When the (102) surface of Ti2VN3 (Pnma) is calculated with r²SCAN, the γ$_{surf}$ is 1.64 J/m². We ran r²SCAN on NaNi2Ge2 (I-42m) and found that its net magnetization is 0.00 Bohr magnetons per atom. When H in an interstitial position in TaAlB$_{4}$ (Immm) is calculated with r²SCAN, the total magnetic moment of the cell with one extra H atom relative to the pristine cell is 0.00 μ_B. When KNa11BiNb3O16 (Cm) is calculated with r²SCAN, the bulk modulus is 62 GPa. We ran r²SCAN on the (110) Hf$_{3}$Ge surface (P4$_{2}$/n) and found that its γ$_{surf}$ is 1.88 J/m². We ran r²SCAN on K$_{12}$BaY$_{13}$BiS$_{25}$ (P1) and found that its cell volume per atom is 26.3 Å³/atom. We ran HSE on WN$_{2}$ (P-6m2) and found that its theoretical E$_{gap}$ is 1.66 eV. When Pd$_{4}$Pt$_{2}$Au$_{3}$Bi (P4mm) is calculated with r2SCAN+rVV10, the bulk modulus is 178 GPa. When the (0001) YZnGaGe surface (P-3m1) is calculated with r²SCAN, the γ$_{surf}$ is 0.73 J/m². We ran r²SCAN on Co$_{2}$ZrGe (P6$_{3}$/mmc) and found that its largest atom-resolved magnetic moment is 1.29 μ_B, its magnetic polarization J is 0.00 T, its absolute DOS spin polarization at E$_{F}$ is 0.00 % and its lowest energy among non-FM spin configurations, referenced to FM is -62 meV per magnetic atom. We ran r²SCAN on KMn$_{3}$Sb$_{4}$ (P-3m1) and found that its cell volume per atom is 25.6 Å³/atom. When CsGe$_{4}$BSe$_{10}$ (I-4) is calculated with HSE, the theoretical E$_{gap}$ is 2.74 eV. We ran HSE on Cu2Ga2SeS3 (C2) and found that its theoretical E$_{gap}$ is 1.94 eV. As measured, CuGaS1.5Se0.5 (alloy, I-42d) has a band gap of 2.29 eV (experimental value quoted from Samanta). We ran r2SCAN+U on Magnéli phase Ti$_{8}$O$_{15}$ and found that its density ρ is 4.23 g cm⁻³ and its energy above the lowest-energy combination of other phases is 5 meV atom⁻¹. When the (001) MoAs$_{2}$Se surface (P-1) (slab: large) is calculated with r²SCAN (remark: relaxed again to a volume 9% larger than its try's), the hydrogen adsorption energy calculated with the r²SCAN functional is -0.57 eV, the r²SCAN adsorption energy of OH is -0.36 eV and the r2SCAN adsorption energy of H relative to that of OH is -0.21 eV. We ran r²SCAN on the (001) CrMn$_{5}$RhIr$_{5}$Pd surface (I4mm) and found that its oxygen adsorption energy calculated with the r²SCAN functional is -1.35 eV, its nitrogen adsorption energy calculated with the r²SCAN functional is -1.40 eV and its r2SCAN adsorption energy of N relative to that of O is -0.05 eV.